{"compound": "BaH2", "space_group": "P63/mmc", "method": "r2SCAN", "computed band gap [eV]": 2.3}
{"compound": "Ag1 Ba2 I1 O2", "space_group": "R-3m", "method": "HSE06", "computed band gap [eV]": 3.9}
{"compound": "Bi1 La1 Ni1", "space_group": "P4/nmm", "method": "r²SCAN+rVV10", "computed band gap [eV]": 0.0}
{"compound": "Li1 Mg6 O10 Sc1 Zn2", "space_group": "C2/m", "method": "HSE06", "computed band gap [eV]": 5.5}
{"compound": "alpha-BiB3O6", "space_group": "C2", "method": "an optimally tuned hybrid with spin-orbit coupling", "computed band gap [eV]": 6.0, "experimental value": "band gap 4.55 eV (single crystal)"}
{"compound": "KHf3Sb2", "space_group": "P4/mmm", "method": "r²SCAN+rVV10", "computed band gap [eV]": 0.0}
{"compound": "Mg1 Mo1 O3", "space_group": "C2/m", "method": "HSE06 with spin-orbit coupling", "computed band gap [eV]": 1.6}
{"compound": "B2 C1 Ni2 Tm1", "space_group": "I4/mmm", "method": "r2SCAN", "remark": "4f levels left out", "computed band gap [eV]": 0.0, "experimental value": "band gap 0 eV (a metal, no gap)"}